Calculated properties

When FeB-type YPt is calculated with DFT (PBEsol), the heat of formation is -1.2 eV per atom. Experimentally, it has a formation enthalpy of -208 kJ/mol (powder, direct synthesis calorimetry at 1473 K).
When La2IrIn8 (P4/mmm, tetragonal) ((001) in-plane biaxial strain of +2.4%) is calculated with DFT (PBEsol), the computed Eg is 0.0 eV.
When a freestanding sheet of WMoTe4 (both in-plane lattice constants changed by +1.6%) is calculated with DFT (LDA), the computed minimum direct energy gap is 1.080 eV.
When BaSnZr2O6 (I-42m, tetragonal) is calculated with SCAN (remark: doubtful), the harmonic average of the effective mass of holes over crystal directions is 1.254 mₑ.
We ran DFT (PBEsol) on δ-MoN (P63mc, hexagonal) ((0001) in-plane biaxial strain of -2%) and found that its lattice parameter a is 5.566 angstrom, its unit cell dimension c is 5.687 angstrom, its volumetric mass density is 9.573 g/cm^3, its average nearest-neighbour interatomic distance is 2.122 angstrom, its shortest bond length from Mo to its first coordination sphere is 2.109 angstrom and its first-shell Mo bond distance (max.) is 2.184 angstrom. Experimentally, unstrained MoN (hexagonal) has a density of 9.18 g/cm³ (theoretical (full) density). Experimentally, unstrained MoN (hexagonal, P63mc) has a = 5.725, c = 5.608 Å (superstructure cell with doubled axes).
We ran DFT (LDA) on a freestanding sheet of WMoSe4 and found that its average nearest-neighbour interatomic distance is 2.508 angstrom, its z_max − z_min of the atomic positions is 3.330 angstrom, its lattice parameter a is 3.252 angstrom, its unit cell dimension b is 5.633 angstrom and its average distance from the Se site to its 3 nearest neighbors is 2.509 angstrom.
When cubic Na3Bi is calculated with DFT (PBEsol), the wavenumber of the lowest-lying optical phonon at the Brillouin zone centre (negative if imaginary) is 74.76 1/cm.
We ran GW (G0W0 from LDA) on cubic HfO2 and found that its computed Eg is 5.6 eV. As measured, HfO2 (phase not stated) has a band gap of 5.8 eV (approximate).